BaIn₂O₄ (P2₁/m, #11), (100)-plane biaxial strain: +1.6%, cell clamped out of plane | r²SCAN | computed energy band gap 2.6 eV [expt.: unstrained BaIn2O4 (monoclinic, P21/c): band gap 2.8 eV (powder, diffuse reflectance)]
Fe₃Mn₃Pt₂ (R3̄m, #166) | HISS (remark: not the ground state) | computed energy band gap 0.0 eV
C₂H₆Cd (P2₁/c, #14), +6.75% shear, axes [010] and [100] | HSE06+D3 | computed energy band gap 4.8 eV
C₈H₁₈N₂O₄ (C2/m, #12), at 1.5 GPa | AK13 | computed energy band gap 5.6 eV
CaCo2As2 (I4/mmm) | r²SCAN | computed energy band gap 0.0 eV
zinc selenide (R3̄m, #166) | HSE06+D3 | computed energy band gap 2.7 eV [expt.: ZnSe (sphalerite, F-43m): band gap 2.58 eV (at Γ)]
Na2HfF6 (Immm) | r2SCANh | computed energy band gap 8.2 eV
O₅PdS₂ (C2/c, #15), (010)-plane biaxial strain: +1.2% | HSE06 | computed energy band gap 2.4 eV
Pd₃Te₈ (R3̄, #148), +2.4% strain applied along the [0001] axis | HSE06 | computed energy band gap 0.0 eV
C₂H₆Cl₅TaTe (Cmc2₁, #36), at 4 GPa | HSE06+D3(BJ) | computed energy band gap 2.5 eV
Ge3S2Te4 (P3m1), at 2 GPa | vdW-DF3-opt2 | computed energy band gap 0.0 eV
TiPt2S3Se3 (Cm) | PBEsol+DMFT | computed energy band gap 0.0 eV
lutetium pyrosilicate (C2/m, #12), +3.38% shear, axes [001] and [010] | DD-RSH-CAM+SOC | computed energy band gap 8.7 eV [expt.: unstrained Lu2Si2O7 (C2/m): optical gap 7.15 eV (10 K, exciton peak in synchrotron VUV luminescence excitation)]
C₁₀H₁₀Br₂N₂ (P1̄, #2), at 1 GPa | HISS | computed energy band gap 2.4 eV
Al₂Cd₃P₄ (C2/c, #15) | r2SCAN0 | computed energy band gap 2.6 eV
spinel nickel germanate, at 2.5 GPa | HSE06 | computed energy band gap 3.9 eV
SrAgSb (P-6m2) | HSE06 | computed energy band gap 0.3 eV
PtPd5As (P4/mmm), +0.75% biaxial strain in the (001) plane | r²SCAN | computed energy band gap 0.0 eV
Mo₈V (I4/mmm, #139), (001)-plane biaxial strain: +2.4% | HSE06 | computed energy band gap 0.0 eV
Ni₈Ti₃Zr₅ (I4/mmm, #139), +2.25% shear, axes [100] and [001] | r²SCAN | computed energy band gap 0.0 eV
4H-zinc sulfide (P6₃mc, #186) | B3PW91 | computed energy band gap 3.6 eV [expt.: band gap 3.85 eV (4H)]
Pt₂S₂Se₄Ti (Cm, #8), +4.5% shear, axes [100] and [010] | r2SCAN50 | computed energy band gap 3.1 eV
Ce₂NNiZn (P4/mmm, #123) | PBEsol | computed energy band gap 0.0 eV
C₉H₈BrNO₂ (P1̄, #2), at 6 GPa | HSE06+D3 | computed energy band gap 2.3 eV